First-principles data

When L12 ZrIr3 is calculated with LDA, the density of electronic states g(E) within roughly 0.2 eV on either side of the Fermi level is 0.659 states/eV per atom and the average Fermi velocity is 5.438 10⁵ m/s.
We ran PBEsol on YAu2 in I4/mmm (constrained to the ScAu2 lattice) and found that its density of electronic states g(E) within roughly 0.2 eV on either side of the Fermi level is 0.332 states/eV per atom and its average Fermi velocity is 6.829 10⁵ m/s.
When Ta4GeC3 in P-43m (+1.5% uniaxial strain along [001], other dimensions held) is calculated with LDA, the density of electronic states g(E) within roughly 0.2 eV on either side of the Fermi level is 0.361 states/eV per atom, the total energy per atom referenced to zero strain is 2.759 meV/atom and the longitudinal stress in uniaxial tension (+) or compression (−) is 3.864 GPa.
We ran optB88-vdW on VPtSe4 in P2/m (P = 1 GPa) and found that its density of electronic states g(E) within roughly 0.2 eV on either side of the Fermi level is 0.548 states/eV per atom, its spin polarization near the Fermi level is 63.46 % and its largest single-site spin moment (m_max) is 1.400 μB.
When ordered W0.5Mo0.5N in P63/mmc (+3% [1-100] uniaxial strain, lateral dimensions fixed) is calculated with PBE, the density of electronic states g(E) within roughly 0.2 eV on either side of the Fermi level is 0.373 states/eV per atom.
We ran WC on a two-dimensional crystal of TiSnS4 and found that its density of electronic states g(E) within roughly 0.2 eV on either side of the Fermi level is 0.144 states/eV per atom.
When Zr2Ti2NbN5 in Immm is calculated with LAK, the density of electronic states g(E) within roughly 0.2 eV on either side of the Fermi level is 0.416 states/eV per atom.
When Fe2CoNi in P2/m (-2% uniaxial deformation along [010]) is calculated with PBEsol, the density of electronic states g(E) within roughly 0.2 eV on either side of the Fermi level is 1.012 states/eV per atom, the average Fermi velocity is 2.692 10⁵ m/s, the spin polarization near the Fermi level is -60.03 %, the largest single-site spin moment (m_max) is 2.530 μB, the total energy per atom referenced to zero strain is 0.488 meV/atom and the longitudinal stress in uniaxial tension (+) or compression (−) is -0.058 GPa.
When rock salt zirconium(IV) carbide is calculated with LDA, the density of electronic states g(E) within roughly 0.2 eV on either side of the Fermi level is 0.157 states/eV per atom and the average Fermi velocity is 5.548 10⁵ m/s.
We ran PBE on body-centered cubic elemental ruthenium and found that its density of electronic states g(E) within roughly 0.2 eV on either side of the Fermi level is 2.046 states/eV per atom.
We ran LDA on ZrNiSi2 in Pmn21 (+1.5% uniaxial deformation along [001]) and found that its density of electronic states g(E) within roughly 0.2 eV on either side of the Fermi level is 0.317 states/eV per atom.
We ran PBEsol on ordered W0.5Mo0.5Ru3 in P-6m2 ((0001) biaxial strain, ε_∥ = +3%, ε_⊥ = 0) and found that its density of electronic states g(E) within roughly 0.2 eV on either side of the Fermi level is 1.072 states/eV per atom, its total energy per atom referenced to zero strain is 55.35 meV/atom and its half-trace of the in-plane stress tensor (compression negative) is 19.54 GPa.
We ran PBE on MgReAs2 in R3m and found that its density of electronic states g(E) within roughly 0.2 eV on either side of the Fermi level is 0.950 states/eV per atom and its average Fermi velocity is 2.468 10⁵ m/s.
When WSiC2 in P3m1 (+1% uniaxial deformation along [11-20]) is calculated with PBEsol, the density of electronic states g(E) within roughly 0.2 eV on either side of the Fermi level is 0.347 states/eV per atom.
When 1T-platinum(IV) selenide is calculated with PBE+D3(BJ), the density of electronic states g(E) within roughly 0.2 eV on either side of the Fermi level is 0.246 states/eV per atom, the Voigt–Reuss–Hill shear modulus is 44.38 GPa, the modulus of elasticity (Hill average) is 110.5 GPa, the elastic modulus C11 is 192.5 GPa, the elastic modulus C12 is 62.18 GPa and the elastic modulus C13 is 44.26 GPa.
When ordered NiGe0.5Si0.5 in Pmc21 (+3% uniaxial deformation along [001]) is calculated with PBE, the density of electronic states g(E) within roughly 0.2 eV on either side of the Fermi level is 0.324 states/eV per atom and the longitudinal stress in uniaxial tension (+) or compression (−) is 3.998 GPa.
We ran PBE on MnZnO2 in P3m1 (biaxially strained by +3% in the (0001) plane) and found that its density of electronic states g(E) within roughly 0.2 eV on either side of the Fermi level is 0.102 states/eV per atom, its spin polarization near the Fermi level is 78.00 % and its largest single-site spin moment (m_max) is 4.517 μB.
Experiment gives unstrained MnO2 (P42/mnm) an ordered moment of 2.34 μB (for Mn). When β-manganese(IV) oxide in P42/mnm ((001) biaxial strain, ε_∥ = -1.5%, ε_⊥ = 0) is calculated with PBEsol, the density of electronic states g(E) within roughly 0.2 eV on either side of the Fermi level is 0.253 states/eV per atom, the largest single-site spin moment (m_max) is 2.383 μB, the total energy per atom referenced to zero strain is 8.009 meV/atom and the half-trace of the in-plane stress tensor (compression negative) is -9.150 GPa.
We ran AM05 on Fe2Co2PtNi in P4/mmm and found that its density of electronic states g(E) within roughly 0.2 eV on either side of the Fermi level is 1.001 states/eV per atom, its spin polarization near the Fermi level is -68.18 % and its largest single-site spin moment (m_max) is 2.760 μB.
When 1T-moly disulfide is calculated with rev-vdW-DF2, the density of electronic states g(E) within roughly 0.2 eV on either side of the Fermi level is 0.420 states/eV per atom.
When AlCu in R-3m is calculated with PBEsol, the density of electronic states g(E) within roughly 0.2 eV on either side of the Fermi level is 0.308 states/eV per atom and the average Fermi velocity is 9.626 10⁵ m/s.
When Zr2Ti3N5 in R-3m (at 6 GPa) is calculated with PBE, the density of electronic states g(E) within roughly 0.2 eV on either side of the Fermi level is 0.383 states/eV per atom.
We ran PBE on B2 cobalt monoaluminide (+2% uniaxial deformation along [111]) and found that its density of electronic states g(E) within roughly 0.2 eV on either side of the Fermi level is 0.459 states/eV per atom, its average Fermi velocity is 3.023 10⁵ m/s, its total energy per atom referenced to zero strain is 4.524 meV/atom and its longitudinal stress in uniaxial tension (+) or compression (−) is 6.164 GPa.
When a two-dimensional crystal of VSnSSe3 is calculated with revPBE, the density of electronic states g(E) within roughly 0.2 eV on either side of the Fermi level is 0.458 states/eV per atom, the spin polarization near the Fermi level is 56.34 % and the largest single-site spin moment (m_max) is 0.917 μB.